crystal & symmetry & case & theory & remark & result & expt. \\
\hline
NiFe5Pt2 & Cmmm, orthorhombic & - & DFT (PBE) & - & density 11.73 g/cm³; mean distance to the nearest neighbour 2.605 Å; lattice constant a 7.336 Å; lattice constant b 7.547 Å; lattice constant c 3.723 Å; mean distance from the Ni site to its 12 nearest neighbours 2.621 Å & - \\
LiCuO & I4/mmm & - & DFT (PBEsol) & - & density 4.292 g/cm³; mean distance to the nearest neighbour 1.869 Å; lattice constant a 8.353 Å; lattice constant c 3.836 Å; shortest distance from Cu to another atom 1.831 Å & a = 8.514, c = 3.809 Å (diffraction) \\
MgCu2GeTe4 & I-4 & - & DFT (PBE) & - & density 5.199 g/cm³; mean distance to the nearest neighbour 2.629 Å; lattice constant a 6.163 Å; lattice constant c 12.35 Å; mean distance from the Ge site to its 4 nearest neighbours 2.690 Å & - \\
PbSi3C2Ge2 & Amm2 & - & DFT (r2SCAN) & - & density 5.576 g/cm³; mean distance to the nearest neighbour 2.095 Å; lattice constant a 3.803 Å; lattice constant b 6.507 Å; lattice constant c 11.09 Å; mean distance from the Pb site to its 2 nearest neighbours 2.319 Å & - \\
AuAg2Sb & P-6m2 & - & DFT (PBEsol) & - & density 11.56 g/cm³; mean distance to the nearest neighbour 2.875 Å; lattice constant a 3.086 Å; lattice constant c 9.306 Å; mean distance from the Sb site to its 12 nearest neighbours 3.065 Å & - \\
Mo3WSe8 & Imm2 & - & r²SCAN+rVV10 & - & density 7.363 g/cm³; mean distance to the nearest neighbour 2.531 Å; lattice constant a 3.309 Å; lattice constant b 26.25 Å; lattice constant c 5.731 Å; mean distance from the Se site to its 3 nearest neighbours 2.532 Å & - \\
Pb3La3TlGa2 & P3, trigonal & - & DFT (PBE) & - & density 8.727 g/cm³; mean distance to the nearest neighbour 3.024 Å; lattice constant a 8.110 Å; lattice constant c 4.617 Å; mean distance from the Pb site to its 12 nearest neighbours 3.461 Å & - \\
Li2BaMgP2O8 & P-3m1, trigonal & - & DFT (PBEsol) & - & density 3.671 g/cm³; mean distance to the nearest neighbour 1.713 Å; lattice constant a 5.301 Å; lattice constant c 6.793 Å; mean distance from the Li site to its first shell of neighbours 1.903 Å & - \\
Ta2B & I4/mcm & - & DFT (r2SCAN) & - & density 15.15 g/cm³; mean distance to the nearest neighbour 2.463 Å; lattice constant a 5.793 Å; lattice constant c 4.868 Å; mean distance from the Ta site to its 15 nearest neighbours 2.858 Å & density = 15.18 g/cm³ (C16, tetragonal, calculated from the unit cell), a = 5.778, c = 4.864 Å (CuAl2 type, X-ray diffraction) \\
Sb2WSe6 & Aea2, orthorhombic & - & DFT (PBEsol) & - & density 6.311 g/cm³; mean distance to the nearest neighbour 2.484 Å; lattice constant a 7.257 Å; lattice constant b 18.93 Å; lattice constant c 6.905 Å; mean distance from the Se site to its first shell of neighbours 2.629 Å & - \\
zincblende germanium carbide & F-43m, cubic & biaxially strained by +2% in the (001) plane & DFT (PBEsol) & - & density 5.766 g/cm³; mean distance to the nearest neighbour 1.993 Å; shortest distance from Ge to its first shell of neighbours 1.993 Å; longest distance from Ge to its first shell of neighbours 1.993 Å; strain normal to the (001) plane -1.415 % & - \\
TaPtSe4 & P2/m & - & PBE+D3(BJ) & - & density 8.813 g/cm³; mean distance to the nearest neighbour 2.556 Å; lattice constant a 5.747 Å; lattice constant b 3.628 Å; lattice constant c 6.253 Å; β of the conventional cell 90.50 ° & - \\
GaIn4P4As & R3m, rhombohedral & - & DFT (r2SCAN) & - & density 4.800 g/cm³; mean distance to the nearest neighbour 2.507 Å; lattice constant a 4.141 Å; lattice constant c 50.87 Å; mean distance from the In site to its 4 nearest neighbours 2.560 Å & - \\
KAuMnS2 & I-4m2 & - & DFT (PBEsol) & not the ground state & density 5.465 g/cm³; mean distance to the nearest neighbour 2.690 Å; lattice constant a 4.027 Å; lattice constant c 13.31 Å; mean distance from the Au site to its 4 nearest neighbours 2.518 Å & - \\
La2AuGe3Si3 & Amm2 & - & DFT (PBEsol) & - & density 6.821 g/cm³; mean distance to the nearest neighbour 2.579 Å; lattice constant a 4.168 Å; lattice constant b 4.053 Å; lattice constant c 22.39 Å; mean distance from the Au site to its 5 nearest neighbours 2.559 Å & - \\
bcc ruthenium metal & - & - & DFT-LDA & - & density 12.41 g/cm³; mean distance to the nearest neighbour 2.600 Å; lattice constant a 3.002 Å; shortest distance from Ru to another atom 2.600 Å & Ru (hcp, P63/mmc): density = 12.3 g/cm³ (293 K) \\
BaSnO2 & P4mm & - & DFT (PBE) & - & density 6.166 g/cm³; mean distance to the nearest neighbour 2.343 Å; shortest distance from Sn to its first shell of neighbours 2.242 Å; longest distance from Sn to its first shell of neighbours 2.242 Å & - \\
Fe2PBr & P4mm & spins alternating (100) planes & PBE+D3(BJ) & - & density 5.279 g/cm³; mean distance to the nearest neighbour 2.249 Å & - \\
Ta3Nb3Sn2 & Pmm2 & - & DFT (PBEsol) & - & density 12.09 g/cm³; mean distance to the nearest neighbour 2.667 Å; lattice constant a 5.201 Å; lattice constant b 5.321 Å; lattice constant c 5.257 Å; mean distance from the Sn site to its 12 nearest neighbours 2.940 Å & - \\
PtCuNi & F-43m & - & DFT (PBEsol) & - & density 12.37 g/cm³; mean distance to the nearest neighbour 2.401 Å; lattice constant a 5.544 Å; mean distance from the Ni site to its 4 nearest neighbours 2.401 Å & - \\
WRe3Se3Te5 & P3m1, trigonal & - & rev-vdW-DF2 & - & density 9.443 g/cm³; mean distance to the nearest neighbour 2.640 Å; lattice constant a 3.515 Å; lattice constant c 26.59 Å; mean distance from the Re site to its 6 nearest neighbours 2.619 Å & - \\
TaTe2 & P63/mmc & - & PBE+D3(BJ) & - & density 9.552 g/cm³; mean distance to the nearest neighbour 2.786 Å; lattice constant a 3.649 Å; lattice constant c 26.30 Å; mean distance from the Te site to its 3 nearest neighbours 2.786 Å & TaTe2 (C2/m): density = 9.4 g/cm³ \\
HfSSe & P-3m1, trigonal & P-3m1 atomic arrangement with 38% mixed pairs & r²SCAN+D3(BJ) & - & density 6.783 g/cm³; mean distance to the nearest neighbour 2.588 Å; lattice constant a 3.683 Å; lattice constant c 24.14 Å & - \\
B2 TiZn & Pm-3m & - & DFT (PBEsol) & - & density 6.330 g/cm³; mean distance to the nearest neighbour 2.682 Å; lattice constant a 3.097 Å; mean distance from the Ti site to its 8 nearest neighbours 2.682 Å & a = 3.146 Å (B2 (CsCl type)) \\
SnZnO2 & R-3m, rhombohedral & - & rev-vdW-DF2 & - & density 5.810 g/cm³; mean distance to the nearest neighbour 2.108 Å; lattice constant a 3.505 Å; lattice constant c 34.83 Å; mean distance from the Zn site to its 2 nearest neighbours 2.024 Å & - \\
Ba2ZrTiO6 & Fm-3m, cubic & -1.5% [110] uniaxial strain & DFT-LDA & - & density 6.441 g/cm³; mean distance to the nearest neighbour 2.141 Å; shortest distance from O to its first shell of neighbours 1.951 Å; longest distance from O to its first shell of neighbours 2.087 Å; mean transverse strain 0.392 % & - \\
ReCuPt4Ga2 & R-3m, rhombohedral & - & DFT (PBEsol) & doubtful & density 16.79 g/cm³; lattice constant c 21.68 Å & - \\
Li2AgAl & Fm-3m, cubic & - & DFT (PBE) & - & density 4.010 g/cm³; mean distance to the nearest neighbour 2.715 Å; lattice constant a 6.269 Å; mean distance from the Al site to its 8 nearest neighbours 2.715 Å & - \\
TaAl & P4/mmm, tetragonal & - & DFT (r2SCAN) & - & density 10.41 g/cm³; mean distance to the nearest neighbour 2.819 Å; lattice constant a 2.819 Å; lattice constant c 4.173 Å; mean distance from the Ta site to its 12 nearest neighbours 2.863 Å & - \\
KBe2BO3F2 & R32, rhombohedral & P = 15 GPa & DFT (PBEsol) & - & density 3.364 g/cm³; mean distance to the nearest neighbour 1.556 Å; shortest distance from F to its first shell of neighbours 1.495 Å; longest distance from F to its first shell of neighbours 1.495 Å; change in volume -28.75 % & KBe2BO3F2 (R32) at ambient pressure: density = 2.4 g/cm³ (single crystal) \\
rocksalt silver(I) chloride & - & biaxially strained by +3% in the (110) plane & DFT (PBEsol) & - & density 5.815 g/cm³; mean distance to the nearest neighbour 2.705 Å; shortest distance from Ag to its first shell of neighbours 2.705 Å; longest distance from Ag to its first shell of neighbours 2.804 Å; strain normal to the (110) plane -4.413 % & unstrained AgCl (halite type, Fm-3m): density = 5.55 g/cm³ (X-ray density) \\
Sr2GaSbO6 & Fm-3m, cubic & - & DFT (PBEsol) & - & density 6.273 g/cm³; mean distance to the nearest neighbour 2.131 Å; lattice constant a 7.883 Å; shortest distance from Ga to another atom 1.966 Å & a = 7.892 Å (cubic); Sr2GaSbO6 (tetragonal, I4/m): density = 6.22 g/cm³ \\